Computed values

crystal, symmetry, system, theory, remark, result, experiment
NaBaHgBi, F-43m, -, DFT-PBEsol, doubtful, average ε_∞ 25.46; n_∞ (orientational average) 5.046, -
MgZn4O5, No. 119, -, hybrid DFT (HSE06), -, calculated lowest direct band-gap energy E_dir 2.786 eV; harmonic mean of the directional hole effective masses 0.890 m0; VRH shear modulus G 46.77 GPa; isotropic Young's modulus in the Voigt–Reuss–Hill (VRH) scheme 126.3 GPa; elastic tensor component C11 225.6 GPa; elastic tensor component C12 72.45 GPa, "Zn0.8Mg0.2O (alloy, Fm-3m): smallest direct gap = 4.73 eV (film, abstract says band gap)"
CaFeOS, P21, +1.2% biaxial strain in the (100) plane, hybrid DFT (HSE06), doubtful: a label or description may not fit the structure that was computed, lattice strain Δd/d_0 of the (100) planes -0.851 %, -
CdTa2O6, Imm2, -, DFT-PBEsol, -, static ε_r 107, -
MoPd4, No. 166, "(0001) biaxial strain, ε = +1.5%", hybrid DFT (HSE06), -, cell volume per atom 15 Å3/atom, -
Ba2Rh2Zn, No. 166, -, DFT (r2SCAN), -, cell volume per atom 33 Å3/atom, -
LiHfNO, No. 187, -, hybrid DFT (HSE06), -, calculated band gap 3.0 eV, -
Ga2SbTe4, No. 87, -, DFT (r2SCAN), -, calculated band gap 0.0 eV, -
Zn2Si, No. 225, "(001) biaxial strain, ε = -1%", OFR2, -, calculated band gap 0.0 eV, -
CoI3, No. 148, -, vdW-DF-cx, -, lowest zone-centre optic mode frequency (negative when imaginary) 64.63 cm-1, -
Cs2Au6Se3S, No. 8, at the lattice parameters of Fr2Au6Se3S, DFT-PBEsol, -, calculated band gap 1.7 eV, -
La3YBi4, No. 65, -, DFT (r2SCAN), -, longest center-to-vertex distance in the La coordination polyhedron 3.346 Å, -
MoTaO4, No. 113, -, DFT-PBEsol, without LO-TO splitting, highest optical phonon frequency at Γ 722 cm-1, -
Ca2LaNbO6, No. 146, pressurized to 4 GPa, DFT (r2SCAN), -, cell volume per atom 14 Å3/atom, -
OsTlOCl4, No. 12, "(100) biaxial strain, ε = +3%", r2SCAN+rVV10, -, lowest zone-centre optic mode frequency (negative when imaginary) 35.65 cm-1, -
lithium yttrium tetrafluoride, No. 123, -, DFT (LDA), -, lowest zone-centre optic mode frequency (negative when imaginary) 52.07 cm-1, -
AgCuCdSnS4, No. 82, -, DFT-PBEsol, -, cell volume per atom 22 Å3/atom, -
V2Mn, No. 139, "(110) biaxial strain, ε = -1%", PET-OMat-S (machine-learned potential), -, cell volume per atom 12 Å3/atom, -
Nb3WSn2, No. 38, -, PET-OMat-S (machine-learned potential), -, cell volume per atom 19 Å3/atom, -
Au2Ag3, No. 166, -, DFT (r2SCAN), without LO-TO splitting, highest optical phonon frequency at Γ 155 cm-1, -
W3P2N, No. 155, -, vdW-DF3-opt2, -, electronic DOS in a window of about ±0.4 eV centered on the Fermi energy 0.529 states/eV per atom, -
ZrTiS2Se2, P3m1, -, r2SCAN-L, -, harmonic mean of the directional hole effective masses 0.205 m0, -
RbMg3ZnPAs2, No. 25, -, DFT-PBEsol, -, calculated band gap 1.0 eV, -
Pd4SiGe, No. 74, -, hybrid DFT (HSE06), -, cell volume per atom 15 Å3/atom, -